K2ThMo3O12 (C2/c): calculated and measured properties

Volume
- expt.: 15.33 Å³/atom (diffraction)
- expt.: 15.38 Å³/atom (293 K, diffraction)
- calculated, DFT (r2SCAN): 15.45 Å³/atom

Density
- expt.: 4.75 g/cm³ (monoclinically distorted scheelite, experimental)
- calculated, DFT (r2SCAN): 4.72 g/cm³